Calculated properties

[TM] Ga5Al3Sb8 (space group Amm2) (remark: doubtful): mean electron effective mass = 0.14 electron masses
[r2SCAN meta-GGA] TiW2Ta (space group C2/m): formation energy = -0.02 eV per atom
[r2SCAN meta-GGA] CoCd4 (space group I4/m): density of states within about 0.2 eV of the Fermi level = 0.370 states/eV per atom
[r2SCAN meta-GGA] ordered Ga2S2Te0.5Se0.5 (space group Imm2): mean electron effective mass = 0.45 electron masses
[AM05] Bi2Ba2S5 (space group C2/m): mean electron effective mass = 0.32 electron masses
[rVV10] W2SrSi2C (space group P4/mmm): volume = 17.0 Å³ per atom
[N12] Li2Zn3Al (space group R-3m): density of states within about 0.2 eV of the Fermi level = 0.275 states/eV per atom
[HISS] FeCo2Ga (space group Fm-3m): calculated band gap = 0.00 eV [experiment: band gap 0 eV (metallic, no gap)]
[optB88-vdW] InMo3 (space group P4/mmm), lattice fixed to that of Ta3In: density of states within about 0.2 eV of the Fermi level = 0.752 states/eV per atom, mean Fermi velocity = 3.122 10⁵ m/s
[rev-vdW-DF2] NbSeS4 (space group C2/c): formation energy = -0.54 eV per atom
[Stillinger-Weber (force field)] Hg3Cd3Se2Te4 (space group C222): shear modulus (Hill average) = 18.90 GPa, Young's modulus (Hill average) = 49.79 GPa, highest zone-centre vibration of the computed cell = 224.3 cm⁻¹, energy of mixing from Hg3SeTe2 and Cd3SeTe2 in the I-4m2 structure = -0.385 meV/atom, Poisson's ratio (Hill average) = 0.318, longitudinal speed of sound in a polycrystal = 3.178 km/s
[BLYP] SnSSe (space group I4_1md), ε_[110] = +1.5%, uniaxial: calculated band gap = 0.66 eV [experiment: SnSSe (alloy, P-3m1): band gap 1.59 eV (nanostructure, diffuse reflectance)]
[DFT (PBEsol)] RbKNaP (space group F-43m): formation energy = -0.20 eV per atom
[r2SCAN meta-GGA] Al5P4As (space group I-4), at 2 GPa (remark: without LO-TO splitting): highest zone-center phonon frequency = 449 cm⁻¹
[DFT-LDA] Ag2B (space group Fm-3m): density of states within about 0.4 eV of the Fermi level = 0.409 states/eV per atom
[DFT (PBEsol)] LaCuO2 (space group P63/mmc), +1% biaxial strain in the (0001) plane, other dimensions held: energy relative to the unstrained cell = 2.014 meV/atom, mean in-plane stress, positive in tension = 2.271 GPa
[r2SCAN meta-GGA] Fe3N2 (space group I4/mmm), ε_[100] = -0.75%, uniaxial (remark: not the ground state): net magnetic moment = 0.00 μB per atom
[r2SCAN meta-GGA] CoAlF6 (space group R-3) (remark: doubtful: the run may have ended in a false, metastable or unconverged electronic or spin state): density of states within about 0.2 eV of the Fermi level = 0.649 states/eV per atom, spin polarisation near the Fermi level = -100 %
[CAM-B3LYP] BiAlO3 (space group P4mm), at 20 GPa: calculated smallest direct gap = 6.314 eV
[DFT-LDA] Li2HfCl6 (lithium hafnium chloride) (space group P-31m), lattice fixed to that of Li2HfBr6: lowest optical phonon at the zone centre (negative if imaginary) = 69.61 cm⁻¹
[r2SCAN meta-GGA] CuMgKSe2 (space group P2/c), P = 6 GPa (remark: doubtful: two programs disagree under PBEsol): lowest optical phonon at the zone centre (negative if imaginary) = -48.95 cm⁻¹
[MS-PBEl] TiLi2K2Se4 (space group C222), shear strain of +1.5% between the [100] and [001] directions (remark: doubtful: the cell isn't fully relaxed): energy relative to the unstrained cell = 0.294 meV/atom, shear stress = 0.191 GPa
[optB86b-vdW] CdCu2SiSTe2Se (space group Cm) (remark: doubtful): hole mass (harmonic mean over directions) = 0.490 m_e
[r2SCAN meta-GGA] Hf3CdN4 (space group Pm-3m): Poisson's ratio (Hill average) = 0.250, longitudinal speed of sound in a polycrystal = 6.152 km/s, transverse speed of sound in a polycrystal = 3.553 km/s, elastic Debye temperature = 514.6 K